Simulation summary

GFN1-xTB (tight binding) run on Sn2Si6C7Ge (P3m1), +1.6% biaxial strain parallel to (0001) finished: volume per atom = 13 Å³/atom
LDA run on HfVTiO6 (P3m1) finished: ΔHf = -3.2 eV atom⁻¹
PBE run on sodium lanthanum oxide (NaLaO2) (R-3m) finished: crystal density = 4.867 g/cm3, average distance from each atom to its closest neighbor = 2.503 Å, a-axis length = 3.684 Å, lattice parameter c = 16.89 Å, average distance from the La site to its 6 nearest neighbors = 2.451 Å
PET-OMAD-S (machine-learned potential) run on thallium selenide (TlSe) (P63/mmc) finished: volume per atom = 32 Å³/atom [expt.: TlSe (I4/mcm): volume = 28.02 Å³/atom (diffraction)]
HSE06@PBE run on thallium fluoride (TlF) (F-43m) finished: computed lowest direct bandgap = 4.264 eV
LDA run on sodium mercury oxide (Na2HgO2) (I4/mmm), +2.4% biaxial strain parallel to (001) (remark: doubtful) finished: hole effective mass mh* harmonically averaged over directions = 1.732 m_e
r²SCAN run on L12 Cu3Au (Pm-3m), +0.8% biaxial strain parallel to (001) (remark: doubtful) finished: Fermi-surface average of vF = 8.772 10⁵ m/s
PBEsol run on Nowotny–Juza ZnLiP, uniaxial [110] strain of +1.5% finished: lowest optical phonon frequency at Γ (imaginary shown as negative) = 223.5 cm⁻¹, one-third of the trace of the high-frequency dielectric tensor = 10.06, n∞ (orientational average) = 3.171
PBE run on cobalt nickel silicide (CoNiSi4) (P4/mmm), uniaxial [001] strain of -0.75% finished: a-axis length = 3.824 Å, lattice parameter c = 5.326 Å, crystal density = 4.903 g/cm3, average distance from each atom to its closest neighbor = 2.322 Å, d_min(Ni–first shell) = 2.343 Å, longest Ni bond length in the first coordination shell = 2.343 Å
rVV10 run on GaGe2SbTe5 (P3m1) finished: volume per atom = 30 Å³/atom
r²SCAN run on Ru-Cu-Al compound RuCu2Al6 (Cmcm) finished: electronic density of states near the Fermi level (within about 0.4 eV) = 0.424 states/eV per atom
PBEsol run on gallium aluminum arsenide (GaAlAs2) (P3m1) finished: a-axis length = 4.000 Å, lattice parameter c = 6.584 Å, crystal density = 4.488 g/cm3, average distance from each atom to its closest neighbor = 2.453 Å
LDA run on SnSi11 (R3) finished: volume per atom = 21 Å³/atom
PBEsol run on zirconium niobium nitride (Zr3NbN4) (Cmmm) finished: longest N bond length in the first coordination shell = 2.265 Å
PBEsol run on Ni-In compound NiIn2 (I4/mcm) (remark: doubtful: it includes the strain energy of another functional's geometry) finished: ΔHf = -0.1 eV atom⁻¹
HSE06@PBE run on calcium indium oxide (Ca2In2O5) (Ima2), lattice parameters set to Sr2In2O5 values (remark: doubtful: the cells may differ in a second way, such as a distortion that only some of them made, so their differences needn't come from the stated change) finished: computed lowest direct bandgap = 2.105 eV